Calculated properties

According to PBEsol, Rb2HfBr4I2 (C2/m) (+1.2% uniaxial strain along [010]) has a volume of 36.6 Å³ per atom.

At the r²SCAN level, LiLa2NbO6 (P21/c) shows a shortest distance from Nb to its first shell of neighbours of 1.984 Å and a longest distance from Nb to its first shell of neighbours of 1.997 Å.

At the WC level, TaLaCaSrO6 (#8) (remark: doubtful: it includes the strain energy of another functional's geometry) shows an energy of formation of -3.13 eV per atom.

At the r²SCAN level, Pb3S2Se (#15) shows a lattice constant a of 7.396 Å, a lattice constant b of 12.83 Å, a lattice constant c of 7.401 Å, a density of 7.670 g/cm³, a mean distance to the nearest neighbour of 2.984 Å and a β of the conventional cell of 109.5 °.

According to SevenNet-0 (machine-learned potential), Cd3Hg2SeTe4 (R3m) has a lowest optical phonon at the zone centre (negative if imaginary) of 16.09 cm⁻¹.

At the LDA level, Ta2Ni4Al3Ga3 (I4/mmm) (remark: doubtful: it includes the strain energy of another functional's geometry) shows an energy of formation of -0.46 eV per atom.

According to r²SCAN, Cu4PtTa (#216) has a lattice constant a of 6.740 Å, a density of 13.67 g/cm³ and a mean distance to the nearest neighbour of 2.519 Å.

At the GW (G0W0@r²SCAN) level, SnGe3Se8 (P-4) shows a theoretical smallest direct gap of 2.551 eV.

At the PBEsol level, C40 WSi2 shows a lowest optical phonon at the zone centre (negative if imaginary) of 154.8 cm⁻¹.

At the PBEsol level, Hf3ScN4 (#221) shows a lattice constant a of 4.488 Å, a density of 11.69 g/cm³ and a mean distance to the nearest neighbour of 2.244 Å.

According to PBEsol, Au3Ge (#221) has a density of states within about 0.2 eV of the Fermi level of 0.299 states/eV per atom, a shear modulus (Hill average) of 7.85 GPa, a Young's modulus (Hill average) of 23.11 GPa, an elastic constant C11 of 146.3 GPa, an elastic constant C12 of 131.0 GPa and an elastic constant C44 of 7.99 GPa.

In experiments on PbBaF6 (R-3m), the volume is 15.08 Å³/atom (diffraction). According to TPSS, PbBaF6 (#148) has a volume of 15.7 Å³ per atom.

At the PET-OMat-S (machine-learned potential) level, CaYAu2Ge2 (P-3m1) shows an elastic constant C44 of 30.08 GPa, a Poisson's ratio (Hill average) of 0.291, a longitudinal speed of sound in a polycrystal of 3.646 km/s, a transverse speed of sound in a polycrystal of 1.981 km/s and an elastic Debye temperature of 234.2 K.

According to PBEsol, B2PAs (#122) (+0.8% (100) biaxial strain) has an energy relative to the unstrained cell of 1.684 meV/atom and a mean in-plane stress, positive in tension of 2.722 GPa.

According to r²SCAN, ZnSrB2O5 (#5) has a static permittivity of 7.9.

According to PET-OMAD-S (machine-learned potential), Al2PtNb (#123) has a volume of 15.3 Å³ per atom.